rVV10 predicts that black elemental phosphorus [Cmce, #64] (-2.25% uniaxial strain along [100]) has a volume of 20.3 Å³/atom. Experimentally, unstrained P (Cmce) has a volume of 19.03 Å³/atom (293 K, diffraction).

GGA-PBEsol predicts that AgIn2AsTe2 [I-4m2, #119] has a volume of 31.3 Å³/atom.

MACE-MPA-0 (machine-learned potential) gives Pd2NiSn [P4/mmm, #123] a volume of 15.4 Å³/atom.

r²SCAN gives wurtzite beryllium monoxide [P63mc, #186] (+1% uniaxial strain along [11-20]) a volume of 6.9 Å³/atom. In the lab, unstrained BeO (P63mc) shows a volume of 6.90 Å³/atom (diffraction).

HISS gives HfMoGe [Pnma, #62] (+1% biaxial strain in the (010) plane) a volume of 17.0 Å³/atom.

HSE06 gives Sr2Ca2Ru4SiGe3 [I4mm, #107] (+1.6% biaxial strain in the (001) plane) a volume of 22.2 Å³/atom.

BEEF-vdW gives BiSeO [I4/mmm, #139] a volume of 21.6 Å³/atom.

GGA-PBEsol gives ilmenite-type lithium metaniobate [R-3, #148] (-2% biaxial strain in the (11-20) plane) a volume of 10.7 Å³/atom. Experiment gives unstrained LiNbO3 (R-3) a volume of 11.26 Å³/atom (diffraction).

PET-OMat-S (machine-learned potential) gives BaSrAlGe [Amm2, #38] a volume of 33.7 Å³/atom.

PET-MAD-S 1.6 (machine-learned potential) predicts that AgBiF4 [I41/amd, #141] (+1.6% biaxial strain in the (001) plane) has a volume of 15.4 Å³/atom.

GGA-PBEsol gives MgPbCdO2ICl [Cm, #8] a volume of 21.1 Å³/atom.

PET-OMAD-S (machine-learned potential) predicts that 1T-palladium ditelluride has a volume of 23.7 Å³/atom. Measurements on PdTe2 (P-3m1) find a volume of 23.90 Å³/atom (113 K, diffraction).

r²SCAN gives CaV2PdO8 [P-3, #147] a volume of 13.3 Å³/atom.

HSE06 gives RbInSe [Cmcm, #63] a volume of 34.1 Å³/atom.

r2SCAN+D3(BJ) predicts that ZrSn2S4Se2 [P3m1, #156] (at 1 GPa) has a volume of 23.1 Å³/atom.

HSE06 predicts that V2Ni3Pd [Pmm2, #25] has a volume of 11.8 Å³/atom.